First-principles data

| formula | space group | system | functional | result | observed |
|---|---|---|---|---|---|
| KPt2Se3(0001) surface | R-3m, No. 166 | - | r2SCAN+rVV10 | E_surf 0.25 J m⁻² | - |
| luzonite-type InGa3N4 | - | temperature: 300 | Boltzmann equation in PET-MAD, on a structure that the potential relaxed and DFT didn't | isotropic average of the lattice thermal conductivity κl at 300 K from MLP-based BTE calculations 93.00 W m⁻¹ K⁻¹; lattice thermal conductivity (LTC) along the highest-LTC direction, MLFF-based BTE, 300 K 93.00 W m⁻¹ K⁻¹; smallest eigenvalue of κ_lat (ML potential, phonon BTE, T = 300 K) 93.00 W m⁻¹ K⁻¹; κL anisotropy (max/min) at 300 K from the phonon BTE with an ML potential 1.00; directionally averaged lattice thermal conductivity κL of the isotopically pure crystal at 300 K from the phonon BTE with an ML potential 105.20 W m⁻¹ K⁻¹; mean relative phonon linewidth at 300 K (BTE, machine-learning potential) 0.20 % | In0.25Ga0.75N (alloy, P63mc): thermal conductivity = 2.8 W/(m K) (film, 608 nm, 295 K, time-domain thermoreflectance) |